Simulation summary

PET-OMat-S (machine-learned potential) predicts that YInW2O8 (P-3m1) has a volume per atom of 20 Å³ per atom.
HSE06 gives SnSi3 (Imm2) (+0.8% uniaxial strain along [001]) a unit-cell edge length a of 4.018 angstrom, a unit-cell parameter b of 13.24 angstrom, a cell parameter along the c axis of 7.040 angstrom, a mass density of 3.599 g/cc, a mean NN distance of 2.420 angstrom and a smallest first-neighbour distance of silicon of 2.373 angstrom.
r²SCAN+D3(BJ) gives In3GaTe2Se2 (R3m) (+1.5% shear strain between [1-100] and [11-20]) (remark: without LO-TO splitting) a highest Γ-point phonon frequency of 244 cm⁻¹.
PBEsol predicts that Ni4CuAgAl2 (Cmmm, no. 65) has a B0 of 179 GPa.
LDA gives Mg3BN3 (P4/mmm) (at 5 GPa) a B0 of 149 GPa.
r²SCAN+D3(BJ)-ATM gives CaSiTeO6 (P-6c2, no. 188) an orientationally averaged effective hole mass (harmonic average) of 2.613 m_0.
PBEsol+DMFT predicts that CuF3 (R-3c, no. 167) (ε_biax = +2.4% in the (10-10) plane) has a largest paramagnetic-state d-shell local moment at long times of 1.786 μB and a largest equal-time local magnetic moment of any d shell of 1.836 μB.
BEEF-vdW predicts that Rh3AsP (I212121, no. 24) (+2.4% equibiaxial strain in (100), other strain components zero) has a density of states within about 0.2 eV of the Fermi energy of 0.568 states/eV per atom, a strain energy per atom of 20.58 meV atom⁻¹ and an average in-plane stress (σxx + σyy)/2 (tensile > 0) of 8.913 GPa.
evGW0@r²SCAN predicts that SrTe3 (P4/mbm, no. 127) (remark: doubtful: the cell's symmetry or starting geometry may have kept it from a lower structure) has a calculated band gap of 1.4 eV.
PBEsol predicts that SrFe2O6 (P-31m, no. 162) (at the lattice parameters of SrRu2O6) has a frequency of the lowest Γ-point optical mode (negative values denote imaginary frequencies) of -154.8 cm⁻¹.
GW (G₀W₀@r²SCAN) gives bct Si (I4/mmm) (at 4 GPa) a calculated direct band gap of 0.917 eV. In experiments on Si (Fd-3m) at ambient pressure, the smallest direct gap is 3.4 eV (298 K, at Γ).
r2SCAN predicts that MgZnO2 (I41/amd) (-1.6% uniaxial strain along [001]) has an average lattice thermal conductivity at 300 K of 18.10 W/m·K, a lattice thermal conductivity perpendicular to the c axis at 300 K of 18.02 W/m·K, a lattice contribution to the c-axis thermal conductivity at 300 K of 18.25 W/m·K and an isotropic average of the lattice thermal conductivity tensor at 300 K in the absence of isotopic disorder of 18.36 W/m·K.
HSE06 gives Cd4HgSeTe4 (Imm2, no. 44) a volume per atom of 34 Å³ per atom.
HSE03 predicts that Re2NiSn3 (Cmmm, no. 65) has a calculated band gap of 0.0 eV.
optB86b-vdW+U predicts that YZr2N3 (P-3m1, no. 164) has a density of states within about 0.2 eV of the Fermi energy of 0.272 states/eV per atom.
PBEsol gives MgLi2SnS4 (I-42m, no. 121) a ΔHf of -1.1 eV/atom.
SevenNet-l3i5 (machine-learned potential) predicts that ThCr2Si2-type BaRh2As2 has a frequency of the lowest Γ-point optical mode (negative values denote imaginary frequencies) of 63.36 cm⁻¹.
rigid-ion Morse (force field) predicts that rutile GeO2 ([001] axis strained by +2%, remaining dimensions unchanged) has a strain energy per atom of 6.425 meV atom⁻¹ and a uniaxial stress (tension positive) of 10.64 GPa.
PET-OMat-S+D3(BJ) (machine-learned potential) predicts that SbNS2Cl6 (Immm, no. 71) (2 GPa) has a frequency of the lowest Γ-point optical mode (negative values denote imaginary frequencies) of -52.24 cm⁻¹.
r2SCAN gives YInSc2Te2 (P4mm, no. 99) (remark: without LO-TO splitting) a highest Γ-point phonon frequency of 260 cm⁻¹.
SOGGA11 predicts that Au2Ni4In2BC (I4/mmm, no. 139) has a density of states within about 0.2 eV of the Fermi energy of 0.466 states/eV per atom.
PBEsol predicts that Hf2ScN (P63/mmc, no. 194) has a volume per atom of 17 Å³ per atom.
PBEsol+D4 predicts that Na2CdSiSe4 (I-42m) has a calculated band gap of 1.9 eV.
vdW-DF-C09 predicts that I2Br (C2, no. 5) (under uniaxial strain of +2% in the [010] direction) has a volume per atom of 37 Å³ per atom.
PBEsol gives MoAg (Amm2) a calculated band gap of 0.0 eV.
Stillinger-Weber (force field) gives HgCd4STe4 (R3m, no. 160) (ε_biax = +0.8% in the (0001) plane) (remark: without LO-TO splitting) a highest Γ-point phonon frequency of 327 cm⁻¹.
PBEsol gives Au2GeSe3 (Cc) a frequency of the lowest Γ-point optical mode (negative values denote imaginary frequencies) of 23.34 cm⁻¹.
r2SCAN gives ordered In0.5Al0.5N (P3m1, no. 156) (under uniaxial strain of -1.5% in the [0001] direction) a mean lateral strain ε_lat of 0.415 %.
HSE12 gives C2GeSi9 (P3m1) a volume per atom of 17 Å³ per atom.
PBEsol predicts that MgScSn2 (P4/mmm, no. 123) has an elastic constant C33 of 110.2 GPa, an elastic constant C44 of 19.51 GPa, a Drude ħω_p (rms average over x, y and z) of 6.192 eV, a ħω_p,ab of 6.550 eV, a Drude plasma frequency for light polarized along c of 5.406 eV and an orientationally averaged ρλ figure of merit of 10.34 10⁻¹⁶ Ω m².
PBEsol predicts that AgInSe2 (R-3m, no. 166) ([1-100] axis strained by +1.5%, remaining dimensions unchanged) (remark: without LO-TO splitting) has a highest Γ-point phonon frequency of 160 cm⁻¹. As measured, unstrained AgInSe2 (I-42d) has a highest zone-centre phonon of 219 cm⁻¹ (single crystal, polarised far-infrared reflectivity at room temperature).
PET-OMat-S (machine-learned potential) predicts that RbInGeBr6 (P312, no. 149) has a volume per atom of 39 Å³ per atom.